First-principles data

Task: estimate the DFT (r2SCAN) result for Cs₂YNpO₆ (R3̄m).
Answer: electric field gradient (EFG) V_zz at yttrium nuclei -0.24 ×10²¹ V/m² and asymmetry parameter η of the Y EFG tensor 0.00

Q: What does DFT (r2SCAN) give for Cu₃GeS₄ (I4̄2m)?
A: The Cu 3d PDOS at E_F (states/eV/Cu atom) is 0.72, the Ge 4s PDOS at E_F (states/eV/Ge atom) is 0.010, the Ge 4p PDOS at E_F (states/eV/Ge atom) is 0.041 and the S 3p PDOS at E_F (states/eV/S atom) is 0.59.

Task: estimate the DFT (r2SCAN) result for Cu2ZrTeSeS (C2/m).
Answer: n-type DOS effective mass 0.64 m_0, conduction band effective density of states N_c at room temperature 1.3e+19 per cm³, energy separation to the next conduction band 0.54 eV, hole mass 0.48 m_0, DOS effective mass m*_DOS (holes) 0.74 m_0 and effective DOS N_v (T = 300 K) 1.6e+19 per cm³

Task: estimate the r2SCAN+rVV10 shifted to the HSE06 gap result for TlHgBrF₂ (P2₁/m).
Answer: long-wavelength index of refraction 2.07, electronic contribution to the dielectric constant 4.28, RI at 589 nm 2.17, birefringence in the long-wavelength limit 0.129, double refraction for 589 nm light 0.167 and V_d 11

Q: What does DFT (r2SCAN) give for AgCrSnSe₃ (Cmcm)?
A: The magnetic moment per atom is 0.00 Bohr magnetons per atom.

Task: estimate the DFT (r2SCAN) result for CaPtSi (P213).
Answer: modulus of rigidity (G) 23.2 GPa, Young's modulus 64.3 GPa, Poisson ratio 0.38, ρ_calc 6.85 g/cm^3, bulk modulus (K) 91.8 GPa and universal anisotropy index (5G_V/G_R + K_V/K_R − 6) 1.3

Task: estimate the r2SCAN+rVV10 shifted to the HSE06 gap result for K₃AgU₃S₈ (R3̄m).
Answer: calculated absorption threshold measured from the band-gap energy 0.07 eV, direct absorption onset at α = 10 μm⁻¹ 2.23 eV, direct optical absorption coefficient α at λ = 589 nm 0.00 per μm and ideal solar cell efficiency η (thickness L = 0.5 μm, direct absorption) 18.2 %

Q: What does r2SCAN+U give for Rb₃NiO₃ (Cmcm)?
A: The magnetic moment per atom is 0.00 Bohr magnetons per atom.

Task: estimate the DFT (r2SCAN) result for Heusler Fe₂CrSi.
Answer: modulus of rigidity (G) 167 GPa, Young's modulus 413 GPa, Poisson ratio 0.23, ρ_calc 7.42 g/cm^3, bulk modulus (K) 258 GPa and universal anisotropy index (5G_V/G_R + K_V/K_R − 6) 0.09

Q: What does DFT (r2SCAN) give for L12 scandium trialuminide (Pm3̄m)?
A: The modulus of rigidity (G) is 79.7 GPa, the Young's modulus is 186 GPa, the Poisson ratio is 0.17, the ρ_calc is 3.06 g/cm^3, the bulk modulus (K) is 94.1 GPa and the universal anisotropy index (5G_V/G_R + K_V/K_R − 6) is 0.00.
In the lab, it shows a shear modulus of 68.4 GPa (polycrystal, ultrasonic pulse echo), a Young's modulus of 164.2 GPa (polycrystal, ultrasonic pulse echo), a Poisson's ratio of 0.201, a density of 3.032 g/cm³ (X-ray density) and a bulk modulus of 99 GPa (L1_2, 298 K).

Task: estimate the DFT (r2SCAN) result for CaHg₂ (P6/mmm).
Answer: interband contribution to ε_2 at 0.5 eV 33, interband contribution to ε_2 at 0.75 eV 22, interband contribution to ε_2 at 1 eV 10, interband contribution to ε_2 at 1.25 eV 20, interband contribution to ε_2 at 1.5 eV 36 and interband contribution to ε_2 at 2 eV 16

Task: estimate the r2SCAN+rVV10 result for C₆H₅AlO₆P₂ (P2₁/c).
Answer: n-type DOS effective mass 5.2 m_0, conduction band effective density of states N_c at room temperature 3e+20 per cm³, energy separation to the next conduction band 0.00 eV, hole mass 8.2 m_0, DOS effective mass m*_DOS (holes) 15 m_0 and effective DOS N_v (T = 300 K) 1.4e+21 per cm³

Task: estimate the DFT (r2SCAN) result for Sc₄AlGe₇ (I4̄m2).
Answer: shortest Ge–Ge bond length 2.59 Å, shortest Al–Ge bond length 2.71 Å and shortest Sc–Ge bond length 2.76 Å

Q: What does r2SCAN+rVV10 give for In₆SnCl₈ (R3̄)?
A: The In 5s orbital occupancy per atom is 1.8, the occupied In 5s band center relative to the valence band maximum is -2.45 eV, the In 5p orbital occupancy per atom is 0.9, the Sn 5s orbital occupancy per atom is 1.9, the occupied Sn 5s band center relative to the valence band maximum is -4.79 eV and the Sn 5p orbital occupancy per atom is 1.4.

Q: What does r2SCAN with spin–orbit coupling give for C11H22N2S4 (P21)?
A: The valence-band spin splitting is 3 meV and the CB spin splitting is 0.00 meV.

Q: What does DFT (r2SCAN) give for Ni14CuGa (Amm2)?
A: The shortest Ni–Ga bond length is 2.46 Å, the shortest Ni–Ni bond length is 2.46 Å and the shortest Ni–Cu bond length is 2.47 Å.

Q: What does DFT (r2SCAN) give for In6Sn (R-3)?
A: The density of states at the Fermi energy is 0.43 per eV per atom.

Task: estimate the r2SCAN+rVV10 result for Rb₂GeBr₄ (I4/mmm).
Answer: electron effective mass m* 0.24 m_0

Q: What does DFT (r2SCAN) give for PrRu₂P₂ (I4/mmm)?
A: The average volume of praseodymium atoms by Bader partitioning is 19.9 Å3, the average volume of ruthenium atoms by Bader partitioning is 16.2 Å3 and the average volume of phosphorus atoms by Bader partitioning is 17.1 Å3.

Q: What does DFT (r2SCAN) give for Bi12NbO20 (I23) (remark: metallic, and in good metals electrons carry most of the heat)?
A: The ratio of bulk modulus to shear modulus is 1.81, the v_l is 3.26 km/s, the transverse sound velocity is 1.84 km/s, the mean acoustic wave velocity is 2.05 km/s, the Debye characteristic temperature is 239 K and the theoretical minimum κ_L is 0.59 W m⁻¹ K⁻¹.

Q: What does DFT (r2SCAN) give for ScMg₂In (Amm2)?
A: The small-sphere absorption in water over the 400–700 nm range is 17 μm²/μm³ and the small-sphere absorption in water over the 700–1350 nm range is 4.4 μm²/μm³.

Task: estimate the hybrid DFT (HSE06) result for NaYbP₂O₇ (P2₁/c).
Answer: calculated smallest valence-to-conduction band separation at the same k-point 5.01 eV

Q: What does hybrid DFT (HSE06) give for lithium orthotellurate (R3̄)?
A: The calculated smallest valence-to-conduction band separation at the same k-point is 5.26 eV, the calculated E_g (with SOC) is 5.05 eV and the calculated min. direct gap (incl. SOC) is 5.27 eV.

Q: What does r2SCAN+U shifted to the HSE06 gap give for NiFeGaO₄ (Imma)?
A: The long-wavelength index of refraction is 2.10, the electronic contribution to the dielectric constant is 4.40, the RI at 589 nm is 2.18, the birefringence in the long-wavelength limit is 0.098, the double refraction for 589 nm light is 0.131 and the V_d is 16.